Computed values

Q: What does BLYP give for cubic LaB6 (lanthanum hexaboride) (Pm-3m, #221)?
A: The density of states within about 0.2 eV of the Fermi level is 0.148 states/eV per atom, the shear modulus (Hill average) is 125.4 GPa, the Young's modulus (Hill average) is 300.2 GPa, the elastic constant C11 is 445.1 GPa, the elastic constant C12 is 24.84 GPa and the elastic constant C44 is 87.60 GPa.
When LaB6 (Pm-3m) is measured, the Young's modulus is 478 GPa (CaB6 type), the C11 is 453.3 GPa (single crystal, 300 K, sound velocity), the C12 is 18.2 GPa (single crystal, 300 K, sound velocity) and the C44 is 84 GPa (single crystal, 200 K, ultrasonic).

Q: What does LDA give for a two-dimensional crystal of HgGeTe2 (remark: doubtful)?
A: The work function is 5.15 eV.

Task: estimate the PET-OMat-S (machine-learned potential) result for tetragonal InGa2PAs2 (I-4m2, #119).
Answer: lowest optical phonon at the zone centre (negative if imaginary) 56.14 cm⁻¹

Task: estimate the PBEsol result for cubic Sr2NiWO6 (Fm-3m) (-1.6% biaxial strain in the (111) plane).
Answer: volume 11.8 Å³/atom
As measured, unstrained Sr2NiWO6 (I4/m) has a volume of 12.22 Å³/atom (diffraction).

Task: estimate the LDA result for hexagonal Fe5Y (P6/mmm, #191).
Answer: density of states within about 0.2 eV of the Fermi level 0.971 states/eV per atom, spin polarisation near the Fermi level -2.09 % and largest spin moment on one atom 1.880 μB

Q: What does SevenNet-0 (machine-learned potential) give for monoclinic AlSc6N7 (C2/m, #12)?
A: The shear modulus (Hill average) is 106.6 GPa and the Young's modulus (Hill average) is 270.6 GPa.

Q: What does r2SCAN give for monoclinic Nb3AsP2 (Cm, #8) (Cm chemical order, 50% hetero-pairs) (remark: doubtful: it includes the strain energy of another functional's geometry)?
A: The energy relative to the Cm order with 25% unlike pairs is 3.072 meV/atom.

Task: estimate the PBEsol result for orthorhombic AlGaPSb (Pmm2, #25) (remark: without LO-TO splitting).
Answer: highest zone-center phonon 395 cm-1

Q: What does PBEsol give for monoclinic AuSc2NaO4 (C2/m, #12)?
A: The calculated band gap is 2.34 eV.

Q: What does PBEsol give for SiGeO4 (I41md) (+1% uniaxial strain along [001])?
A: The mean transverse strain is -0.335 %.

Q: What does HSE06@PBE give for monoclinic Ta2O5 (tantala) (C2/m, #12) (-1% equibiaxial strain in (001))?
A: The calculated band gap is 3.89 eV.
Experiment gives unstrained Ta2O5 (phase not stated) a band gap of 4.0 eV (approximate).

Task: estimate the WC result for Li6CoMnN4 (I222) (-1.5% biaxial strain in the (001) plane) (remark: doubtful).
Answer: density of states within about 0.4 eV of the Fermi level 0.398 states/eV per atom, energy relative to the unstrained cell 4.193 meV/atom and mean in-plane stress, positive in tension -5.278 GPa